crystal, space group, system, method, remark, average volume per atom [Å3/atom], expt.
Na2CO3, C2/m, +0.75% biaxial strain in the (001) plane, DFT (PBEsol), -, 11.5, "unstrained Na2CO3 (C2/m): volume 11.56 Å³/atom (295 K, diffraction)"
Be3CS, P3m1, -3.6% biaxial strain parallel to (0001), PBE+D3(BJ), -, 9.3, -
CdZnV2O7, Ima2, -, PBE+U, -, 11.6, -
Be2Zn2S3Se, P3m1, -, SevenNet-0 (machine-learned potential), -, 18.2, -
rubidium lithium manganese oxide RbLiMn3O6, C2, -, SevenNet-0+D3(BJ) (machine-learned potential), -, 12.7, -
niobium platinum sulfide NbPtS4, P2/m, -, GFN1-xTB (tight binding), -, 16.3, -
lithium silver niobium oxide Li2AgNbO4, P-6m2, at 8 GPa, DFT (PBEsol), -, 11.5, -
Y2O2Se, I4/mmm, -, DFT (PBEsol), -, 17.2, -
CoAgNi, P3m1, -, MACE-MPA-0 (machine-learned potential), -, 13.4, -
calcite-type GaBO3, R-3c, -, r2SCAN meta-GGA, -, 8.6, "volume 8.53 Å³/atom (100 K, diffraction)"
LiGaSTe, Fmmm, at 1 GPa, SevenNet-l3i5 (machine-learned potential), -, 20.5, -
hafnium vanadium nitride Hf2VN3, P2/m, +1.2% biaxial strain parallel to (001), MACE-MPA-0 (machine-learned potential), -, 11.1, -
barium manganese indium oxide Ba2MnIn2O6, I4/mmm, -, PBE+U, -, 16.1, -
indium gallium selenide In3GaSe4, I-42m, -, DFT (PBEsol), -, 25.5, -
AlB4N5, R3m, +2% biaxial strain parallel to (10-10), DFT (PBEsol), -, 7.0, -
SnSbF, P-6m2, -, PET-MAD-S 1.6 (machine-learned potential), -, 20.6, -
SnSi7C4Ge4, P3m1, at 10 GPa, SevenNet-0 (machine-learned potential), doubtful: it relaxed to a cell whose proportions differ from the given one's by over 8%, 13.8, -
defect chalcopyrite ZnGa2S4, I-4, -0.5% uniaxial strain along [100], PET-OMAD-S (machine-learned potential), -, 20.4, -
strontium hafnium titanium oxide Sr2HfTiO6, P4/mmm, -, r2SCAN meta-GGA, -, 12.9, -
rhombohedral Bi, -, -, vdW-DF-C09, -, 34.8, "volume 35.07 Å³/atom (78 K, diffraction)"
Ag4SeTe, Pc, at 1.5 GPa, DFT (PBEsol), -, 20.2, -
mercury zinc selenide Hg4ZnSe5, R3m, "ε_[0001] = -2%, uniaxial", Stillinger-Weber (force field), -, 26.7, -
Li-Pt-Cd compound LiPt6Cd, P4/mmm, -, DFT (PBEsol), -, 14.8, -
bismuth iron oxide BiFeO3, R3c, -, SevenNet-0 (machine-learned potential), not the ground state, 12.9, "volume 12.47 Å³/atom (295 K, diffraction)"